Simulation summary

Crystal  Symmetry  System  Theory  Remark  Result  expt.
CaMgTl$_{2}$Al  I-4m2, no. 119  -  MACE-MPA-0 (machine-learned potential)  -  shear modulus (Hill average) 6.49 GPa; Young's modulus (Hill average) 18.38 GPa; elastic constant C11 40.36 GPa; elastic constant C12 38.38 GPa; elastic constant C13 30.15 GPa; elastic constant C33 51.22 GPa  -
InAl$_{4}$As$_{4}$Sb  I-4m2, no. 119  -  GFN1-xTB (tight binding)  -  volume 23 Å³ per atom  -
Y$_{2}$TiLi$_{6}$  P6/mmm, no. 191  -  DFT (PBEsol)  without LO-TO splitting  highest zone-center phonon 385 cm⁻¹  -
C$_{9}$H$_{8}$BrNO$_{2}$  P-1, no. 2  at 4 GPa  r2SCAN+D3(BJ)  doubtful: the cell isn't fully relaxed  computed smallest direct gap 1.697 eV  -
Ba$_{4}$TeSI$_{2}$  P-1, no. 2  -  DFT (PBEsol)  -  formation energy -1.8 eV per atom  -
MnFeCoNi  I-4m2  -  DFT-LDA  -  volume 10 Å³ per atom  -
TaVGe  Imma, no. 74  -  DFT (r2SCAN)  -  longest distance from Ge to its first shell of neighbours 2.943 Å  -
cubic trisilver phosphate  -  +0.8% uniaxial strain along [001]  MACE-MPA-0 (machine-learned potential)  -  volume 14 Å³ per atom  unstrained Ag3PO4 (P-43n): volume 13.68 Å³/atom (diffraction)
L12 PdCu3  Pm-3m  +0.75% uniaxial strain along [110]  DFT (PBEsol)  doubtful: the k-mesh, or the interpolation on it, may be too coarse  density of states within about 0.2 eV of the Fermi level 0.382 states/eV per atom; mean Fermi velocity 6.891 10⁵ m/s  -
Ba4Mg3Li  P4/mmm  -  DFT (PBEsol)  -  bulk modulus 16 GPa  -
rock salt stannous telluride  Fm-3m, no. 225  -1.6% uniaxial strain along [001]  rVV10  -  energy relative to the unstrained cell 3.777 meV/atom; uniaxial stress, positive in tension -1.954 GPa  -
Rh$_{2}$Al$_{2}$Sn  P-3m1, no. 164  -  DFT (r2SCAN)  -  density 7.515 g/cm³; mean distance to the nearest neighbour 2.499 Å; lattice constant a 4.334 Å; lattice constant c 5.142 Å; mean distance from the Al site to its 11 nearest neighbours 2.841 Å  -
TiSi2-type RuAl$_{2}$  -  -1% biaxial strain in the (001) plane  DFT (PBEsol)  -  volume 13 Å³ per atom  -
LaInS$_{2}$  R-3m, no. 166  -1.5% biaxial strain in the (0001) plane  DFT (r2SCAN)  -  electron effective mass 1.35 electron masses  -
Pb$_{2}$Cd$_{2}$SnSe$_{5}$  P-1, no. 2  -  DFT (PBEsol)  -  volume 25 Å³ per atom  -
Ga$_{7}$N$_{2}$P$_{5}$  I-4m2, no. 119  +1.5% uniaxial strain along [001]  hybrid DFT (HSE06)  -  computed smallest direct gap 1.138 eV  -